Computed values

[EAM (force field)] fcc Al, starting from cubic close packing: shear modulus (Hill average) = 29.43 GPa, Young's modulus (Hill average) = 78.43 GPa, elastic constant C11 = 112.7 GPa, elastic constant C12 = 60.75 GPa, elastic constant C44 = 32.00 GPa; vs observed: shear modulus = 25 GPa, Young's modulus = 70 GPa (thin rod), C11 = 105.6 GPa (single crystal, 298 K), C12 = 60.41 GPa (single crystal, 298 K), C44 = 28 GPa (fcc, single crystal, 300 K, literature measurements)
[PET-OMat-S (machine-learned potential)] In3ClBr2 in P-6m2: shear modulus (Hill average) = 3.44 GPa, Young's modulus (Hill average) = 9.65 GPa, elastic constant C11 = 18.13 GPa, elastic constant C12 = 15.15 GPa, elastic constant C13 = 15.06 GPa, elastic constant C33 = 26.70 GPa
[MACE-MPA-0 (machine-learned potential)] ordered AlP0.25As0.5Sb0.25 in R3m, no. 160: shear modulus (Hill average) = 33.13 GPa, Young's modulus (Hill average) = 86.72 GPa, elastic constant C11 = 124.7 GPa, elastic constant C12 = 52.34 GPa, elastic constant C13 = 47.49 GPa, elastic constant C33 = 135.6 GPa
[MACE-MPA-0 (machine-learned potential)] RbBiTe2 in P6_3/mmc, no. 194: shear modulus (Hill average) = 11.62 GPa, Young's modulus (Hill average) = 29.33 GPa, elastic constant C11 = 36.91 GPa, elastic constant C12 = 14.46 GPa, elastic constant C13 = 11.54 GPa, elastic constant C33 = 36.11 GPa
[PET-OMAD-S (machine-learned potential)] Lu2Sc2Si3 in P-6m2: shear modulus (Hill average) = 15.57 GPa, Young's modulus (Hill average) = 43.36 GPa, elastic constant C11 = 91.65 GPa, elastic constant C12 = 67.15 GPa, elastic constant C13 = 51.24 GPa, elastic constant C33 = 85.44 GPa
[PET-OMat-S (machine-learned potential)] PtCu6 in R-3m: shear modulus (Hill average) = 57.14 GPa, Young's modulus (Hill average) = 152.6 GPa, elastic constant C11 = 255.3 GPa, elastic constant C12 = 110.6 GPa, elastic constant C13 = 102.4 GPa, elastic constant C33 = 247.0 GPa
[PBEsol] Rb2MgF4 in I4/mmm, no. 139, at the lattice parameters of K2MgF4: shear modulus (Hill average) = 21.86 GPa, Young's modulus (Hill average) = 59.74 GPa, elastic constant C11 = 122.3 GPa, elastic constant C12 = 46.95 GPa, elastic constant C13 = 46.23 GPa
[SevenNet-l3i5 (machine-learned potential)] Sn2Si2CGe3 in Cmm2: shear modulus (Hill average) = 25.41 GPa, Young's modulus (Hill average) = 67.88 GPa, Poisson's ratio (Hill average) = 0.336, Vickers hardness (empirical estimate) = 3.837 GPa, longitudinal speed of sound in a polycrystal = 4.558 km/s, transverse speed of sound in a polycrystal = 2.267 km/s
[GFN1-xTB (tight binding)] Al4P2AsSb in Pmm2: shear modulus (Hill average) = 28.23 GPa, Young's modulus (Hill average) = 74.53 GPa, Poisson's ratio (Hill average) = 0.320, Vickers hardness (empirical estimate) = 4.262 GPa, longitudinal speed of sound in a polycrystal = 5.580 km/s, transverse speed of sound in a polycrystal = 2.870 km/s
[PBEsol] ordered KTa0.5Nb0.5O3 in Fm-3m, no. 225: shear modulus (Hill average) = 123.8 GPa, Young's modulus (Hill average) = 307.1 GPa, energy relative to the Pmm2 structure = 0.84 meV/atom, Poisson's ratio (Hill average) = 0.240, longitudinal speed of sound in a polycrystal = 7.857 km/s
[LDA] ordered Cd0.75Hg0.25Se0.5Te0.5 in Pmm2, no. 25 (remark: doubtful): shear modulus (Hill average) = 13.86 GPa, Young's modulus (Hill average) = 38.10 GPa, Poisson's ratio (Hill average) = 0.374, longitudinal speed of sound in a polycrystal = 3.256 km/s, transverse speed of sound in a polycrystal = 1.459 km/s, elastic Debye temperature = 157.1 K
[PET-OMat-S (machine-learned potential)] Na3Au in Fm-3m: shear modulus (Hill average) = 5.19 GPa, Young's modulus (Hill average) = 14.27 GPa, elastic constant C11 = 20.51 GPa, elastic constant C12 = 18.47 GPa, elastic constant C44 = 12.82 GPa, Poisson's ratio (Hill average) = 0.376
[PW91] CsCl-type IrGa in Pm-3m, no. 221 (remark: doubtful: differences from other cells or methods may come from unequal k-meshes, smearings or other settings): shear modulus (Hill average) = 62.87 GPa, Young's modulus (Hill average) = 172.4 GPa, elastic constant C11 = 300.1 GPa, elastic constant C12 = 183.9 GPa, elastic constant C44 = 66.29 GPa, Poisson's ratio (Hill average) = 0.371
[MEAM (force field)] NiCo3 in Pm-3m, no. 221: shear modulus (Hill average) = 98.43 GPa, Young's modulus (Hill average) = 255.5 GPa, elastic constant C11 = 308.1 GPa, elastic constant C12 = 162.2 GPa, elastic constant C44 = 120.3 GPa, Poisson's ratio (Hill average) = 0.298
[LDA] Hg4Te3Se in P-43m (remark: doubtful: the k-mesh, or the interpolation on it, may be too coarse): shear modulus (Hill average) = 11.99 GPa, Young's modulus (Hill average) = 33.27 GPa, elastic constant C11 = 57.75 GPa, elastic constant C12 = 45.13 GPa, elastic constant C44 = 18.40 GPa, Poisson's ratio (Hill average) = 0.388
[PBEsol] Sc3GaH12 in R-3m: shear modulus (Hill average) = 7.80 GPa, Young's modulus (Hill average) = 21.18 GPa, elastic constant C11 = 46.65 GPa, elastic constant C12 = 18.01 GPa, elastic constant C13 = 7.08 GPa
[PET-OMat-S+D3(BJ) (machine-learned potential)] ordered Zr0.25Ti0.75NCl in Cmm2, no. 35: shear modulus (Hill average) = 34.97 GPa, Young's modulus (Hill average) = 84.28 GPa
[MACE-MPA-0 (machine-learned potential)] ordered Ta0.5Nb0.5N in Imm2, no. 44: shear modulus (Hill average) = 172.7 GPa, Young's modulus (Hill average) = 453.9 GPa, Poisson's ratio (Hill average) = 0.314, longitudinal speed of sound in a polycrystal = 7.451 km/s, transverse speed of sound in a polycrystal = 3.878 km/s, elastic Debye temperature = 582.5 K
[PET-MAD-S 1.6 (machine-learned potential)] Cs2TiWCl6 in P-3m1: shear modulus (Hill average) = 14.09 GPa, Young's modulus (Hill average) = 35.15 GPa, elastic constant C11 = 28.94 GPa, elastic constant C12 = 11.54 GPa, elastic constant C13 = 19.63 GPa, elastic constant C33 = 75.24 GPa
[MACE-MPA-0 (machine-learned potential)] wurtzite AlP: shear modulus (Hill average) = 43.04 GPa, Young's modulus (Hill average) = 111.7 GPa, elastic constant C11 = 152.6 GPa, elastic constant C12 = 69.27 GPa, elastic constant C13 = 50.73 GPa, elastic constant C33 = 180.5 GPa
[PBE] CuInS2 in Pmn2_1, no. 31: shear modulus (Hill average) = 23.16 GPa, Young's modulus (Hill average) = 61.53 GPa, Poisson's ratio (Hill average) = 0.329, longitudinal speed of sound in a polycrystal = 4.452 km/s, transverse speed of sound in a polycrystal = 2.250 km/s, elastic Debye temperature = 268.0 K; vs observed: CuInS2 (roquesite, I-42d): Debye temperature = 273 K (extrapolated to 0 K)
[MACE-MPA-0 (machine-learned potential)] δ′-NbN: shear modulus (Hill average) = 157.3 GPa, Young's modulus (Hill average) = 417.5 GPa, energy relative to the I41md structure = -10.75 meV/atom, Poisson's ratio (Hill average) = 0.328, longitudinal speed of sound in a polycrystal = 8.675 km/s, transverse speed of sound in a polycrystal = 4.394 km/s; vs observed: NbN (hexagonal epsilon, P63/mmc): shear modulus = 201 GPa (ceramic, 300 K, ultrasonic measurements); NbN (hexagonal epsilon-NbN, P63/mmc): Poisson's ratio = 0.272 (ceramic, 300 K, ultrasonic interferometry), longitudinal speed of sound = 8.77 km/s (ceramic, 300 K, ultrasonic interferometry), transverse speed of sound = 4.91 km/s (ceramic, 300 K, ultrasonic interferometry); NbN (ε, hexagonal, P63/mmc): Young's modulus = 480 GPa
[SevenNet-l3i5 (machine-learned potential)] NbP in I4_1md, no. 109: shear modulus (Hill average) = 100.5 GPa, Young's modulus (Hill average) = 257.0 GPa, elastic constant C11 = 325.9 GPa, elastic constant C12 = 173.2 GPa, elastic constant C13 = 128.8 GPa, elastic constant C33 = 253.0 GPa; vs observed: C11 = 350 GPa (tetragonal non-centrosymmetric, single crystal, 77 K, ultrasound pulse-echo), C33 = 280 GPa (tetragonal, 1.8 K, ultrasound pulse-echo with density)
[PBE] Lu2O3 in R-3, no. 148: shear modulus (Hill average) = 70.00 GPa, Young's modulus (Hill average) = 176.1 GPa, elastic constant C11 = 266.1 GPa, elastic constant C12 = 99.07 GPa, elastic constant C13 = 59.83 GPa, elastic constant C33 = 164.7 GPa; vs observed: Lu2O3 (Ia-3): Young's modulus = 178 GPa (ceramic); Lu2O3 (Mn2O3 type, Ia-3): shear modulus = 69.31 GPa (polycrystal, 293 K, 96% dense, resonance)